* CuAu-I Ga0.5Al0.5As, uniaxial strain ∥ [001]: -1%: GW (G0W0 from PBE) calculated energy gap 1.8 eV
* T1-phase NaNbO3: MS2 calculated energy gap 2.0 eV [expt.: NaNbO3 (Pbcm): optical gap = 3.5 eV (at an unstated temperature, by electron energy-loss spectroscopy, on a polycrystal)]
* InGaO3 (R-3, no. 148), +2.4% biaxial strain parallel to (0001): GGA-PBEsol calculated energy gap 1.3 eV [expt.: unstrained InGaO3 (β-Ga2O3 type, C2/m): band gap = 3.3 eV (approximate)]
* PbSb2Te4 (R-3m, no. 166): SCAN calculated energy gap 0.2 eV
* SbBN2 (P-3m1, no. 164), uniaxial strain ∥ [0001]: +1.5%: HSE06@PBE calculated energy gap 2.4 eV
* In7GaWSe7 (P3m1): rev-vdW-DF2 calculated energy gap 0.0 eV
* In2GaAs3 (P3m1, no. 156), +4.5% biaxial strain parallel to (0001): WC calculated energy gap 0.0 eV
* VPtNi (Imm2, no. 44): GGA-PBE calculated energy gap 0.0 eV